Calculated properties

With PBE0@PBE, we obtain for HfSnO4 in Cmmm (at the lattice parameters of HfGeO4) a calculated smallest direct gap of 6.081 eV. With revPBE+D3(BJ), we obtain for willemite-II Si3N4 (remark: without LO-TO splitting) a highest optical phonon frequency at Γ of 948 1/cm. Experiment gives Si3N4 (beta, P63/m) a highest zone-centre phonon of 1045 cm⁻¹ (ceramic, 300 K, micro-Raman). Calculations on LaYV2O6 in P-3m1 with r²SCAN yield a density of states N(E) averaged over approximately EF ± 0.2 eV of 0.358 states/eV per atom, a spin polarisation in the vicinity of the Fermi level of 99.98 % and a largest local magnetic moment (spin contribution) of 1.502 μB. Calculations on CuSb2Au in Cmmm with GGA-PBEsol (remark: doubtful) yield an avg. Fermi velocity vF of 11.84 10⁵ m/s. With PET-OMat-S (machine-learned potential), we obtain for Ba2NbTiO6 in P4/mmm (sheared by +4.5% between the [100] and [001] axes) a min. optical phonon freq. at Γ (imag. as negative) of -76.65 1/cm. With rigid-ion Morse (force field), we obtain for Mg3ZnO4 in P4/mmm a V/N of 9.4 A^3/atom. Calculations on In3NTe3 in P-62m with LDA yield a density of states N(E) averaged over approximately EF ± 0.2 eV of 0.567 states/eV per atom. Calculations on In2SeS in Cm with PBE+D3(BJ) yield a lattice parameter a of 16.47 Å, a lattice parameter b of 3.950 Å, a cell length c of 12.28 Å, a density of 5.139 g/cm³, a mean nearest-neighbor separation of 2.572 Å and a conventional unit cell angle β of 124.2 deg.